## tetragonal TaRuRhGe in I4̄m2, (100) face, 4.0 Å slab
r2SCAN results
work function: 4.37 eV

## rhombohedral ZrTaC₂ in R3̄m, neutral carbon vacancy defect (Vac_{C}) (next to 6 Ta), supercell size: 32 atoms, reference: pure elements
PET-OMAD-S (machine-learned potential) results
formation energy: 0.99 eV

## η-Ti₄Cu₂O, hydrogen incorporated on the oxygen sublattice (H_{O}), 1/4 substitution
r2SCAN results
density of states within about 0.4 eV of the Fermi level: 0.658 states/eV per atom
spin polarisation near the Fermi level: -10.75 %
net spin moment of the cell: 9.749 μB
largest spin moment on one atom: 0.516 μB

## monoclinic Hf₂ZrTiSe₈ in C2/m, 2D sheet, 1-layer
PET-OMAD-S+D3(BJ) (machine-learned potential) results
cleavage energy: 0.77 J/m2

## orthorhombic NiSiSe in Pca2₁, (010) face, 11.4 Å slab
PBEsol+U results
remark: doubtful: it includes the strain energy of another functional's geometry
surface energy: 0.67 J/m2

## tetragonal SrCaCr₂O₈ in I4̄m2, (100) face, 11.1 Å slab
r²SCAN+rVV10 results
ionization potential: 7.54 eV

## tetragonal MgTaIr₂ in P4/mmm, neutral tantalum on the iridium site (Ta_{Ir}), supercell size: 32 atoms, reference: pure elements
PBEsol results
formation energy: 2.12 eV

## triclinic Y₅BiSc₂O₁₂ in P1
r2SCAN results
volume: 14.4 Å³/atom

## trigonal AgCu₄Al₃ in P3m1, gold incorporated on the copper sublattice (Au_{Cu}) (next to 6 Al and 6 Cu), doped with 25% gold
r²SCAN+SOC results
density of states within about 0.4 eV of the Fermi level: 0.272 states/eV per atom

## Ba2AgCu3As4 in P-4m2, neutral As vacancy (site 1 of 3), 30-atom cell, from the pure elements
PBEsol results
formation energy: 0.96 eV

## hexagonal Sc₂HfZn₆ in P6/mmm
optB88-vdW results
remark: doubtful: it includes the strain energy of another functional's geometry
formation energy: -0.34 eV/atom

## orthorhombic BaSr₃Pd in Cmc2₁
PET-MAD-S 1.6 (machine-learned potential) results
formation energy: -0.27 eV/atom

## tetragonal ZrNbGa in I4/mmm, (100) face, 5.7 Å slab
r2SCAN results
work function: 3.67 eV

## trigonal HgZn₇S₄Te₄ in P3m1, neutral zinc vacancy defect (Vac_{Zn}) (site 4 of 7), simulation box of 48 atoms
r2SCAN results
remark: doubtful
net spin moment of the cell: 0.329 μB
largest spin moment on one atom: 0.032 μB

## hexagonal NbAu₂ in P6/mmm
mBEEF results
density of states within about 0.4 eV of the Fermi level: 0.319 states/eV per atom

## rhombohedral MnCo₃ in R3̄m
r2SCAN results
remark: doubtful: the result may owe much to the strain of another method's geometry
magnetic moment: 2.06 μB/atom
observed: Co0.75Mn0.25 (alloy, Fm-3m): saturation moment per atom 0.5 μB (magnetisation)

## tetragonal Co₃ZnGa₂ in P4/mmm
HISS results
volume: 11.2 Å³/atom

## orthorhombic Co₃Si in Cmcm
BLYP results
theoretical band gap: 0.00 eV
observed: Co3Si (phase not stated): band gap 0 eV (metallic, no gap)

## SrMg2Ag4 in I4/mmm, (100) surface, 7.2 Å film
PBEsol results
remark: doubtful
density of states within about 0.2 eV of the Fermi level: 0.479 states/eV per atom

## tetragonal Zr₅GaSn₂ in I4/mcm, (100) face, 11.1 Å slab
r2SCAN results
work function: 4.09 eV

## LiSc2RuO6 in P21/c, Zr substituting for Sc, 1 in 8
r2SCAN results
remark: not the ground state
lattice constant a: 5.022 Å
lattice constant b: 5.327 Å
lattice constant c: 9.051 Å
mean distance from the doped site to its 6 nearest neighbours: 2.140 Å
change in volume per atom: 0.275 %

## monoclinic barium calcium tungsten oxide (Ba₂CaWO₆) in C2/m, (010) face, 8.8 Å slab
PBEsol results
ionization potential: 5.42 eV

## monoclinic CoAlCl₆ in C2, 2D sheet, 1-layer
HISS results
ionization potential: 9.15 eV

## K2NaMnCl6 in I4/m, neutral Cl vacancy (2-fold site), 30-atom cell
PBEsol results
theoretical widest gap near the Fermi level: 0.622 eV
theoretical gap between filled and empty levels: 0.000 eV

## monoclinic In₃AlP₃Sb in Cm, neutral hydrogen at an interstitial site (Hᵢ), supercell size: 32 atoms, reference: pure elements
PET-MAD-S 1.6 (machine-learned potential) results
formation energy: 0.87 eV

## Hf₃RuZn₂, slab cut parallel to the (110) plane, ~9 Å thick, outermost Ru replaced by Mn
HSE06 results
density of states within about 0.2 eV of the Fermi level: 0.658 states/eV per atom

## orthorhombic Hf₂ZrCoCu₂Al₃ in Amm2, (110) face, 3.7 Å slab
r2SCAN results
ionization potential: 4.01 eV

## orthorhombic Cu₂ZnSnO₄ in Pmm2, indium incorporated on the copper sublattice (In_{Cu}) (site 1 of 2), 1/8 substitution
r²SCAN+D3(BJ) results
remark: doubtful: the cells may differ in a second way, such as a distortion that only some of them made, so their differences needn't come from the stated change
density of states within about 0.4 eV of the Fermi level: 0.162 states/eV per atom

## monoclinic Ac₂ZnMnO₆ in C2/m, neutral oxygen vacancy defect (Vac_{O}) (site 1 of 2), simulation box of 30 atoms
r2SCAN results
mean outward shift of the defect site's first shell of neighbours: -0.080 Å
largest shift of a host atom: 0.127 Å

## monoclinic Mg₅STe₂Se₂ in Cm
HSE06 results
mean distance from Se to its 4 nearest neighbours: 2.588 Å
mean distance from Te to its 4 nearest neighbours: 2.765 Å

## tetragonal In₃NSb₂ in I4̄m2
HSE06 results
density of states within about 0.4 eV of the Fermi level: 0.129 states/eV per atom

## tetragonal rubidium tetracyanoborate (RbBC₄N₄) in I4₁/a
vdW-DF-cx results
theoretical widest gap near the Fermi level: 6.301 eV
theoretical gap between filled and empty levels: 6.301 eV